{"formula": "wurtzite ZnO", "case": "under biaxial strain of +1.2% in the (0001) plane", "xc": "PBEsol", "volume per atom [Å^3/atom]": 11.9, "expt.": "unstrained ZnO (P63mc): volume 11.90 Å³/atom (298 K, diffraction)"}
{"formula": "tetragonal TaGa₃", "sg": "No. 139", "xc": "PBEsol", "second-order elastic constant C33 [GPa]": 263.6, "second-order elastic constant C44 [GPa]": 77.37, "ωp (basal plane) [eV]": 2.623, "mean ρ0 × λ over crystal directions [10⁻¹⁶ Ω m²]": 37.55, "basal-plane ρλ [10⁻¹⁶ Ω m²]": 40.70, "ν_VRH": 0.244}
{"formula": "cubic TaW₂Nb", "sg": "No. 216", "xc": "PBEsol", "lowest Γ-point phonon frequency excluding acoustic modes (imaginary reported as negative) [1/cm]": 162.4, "mean free path of electrons at room temperature [nm]": 11.94}
{"formula": "HfSnTe4", "sg": "I-4", "xc": "PBEsol", "formation enthalpy [eV per atom]": -0.19}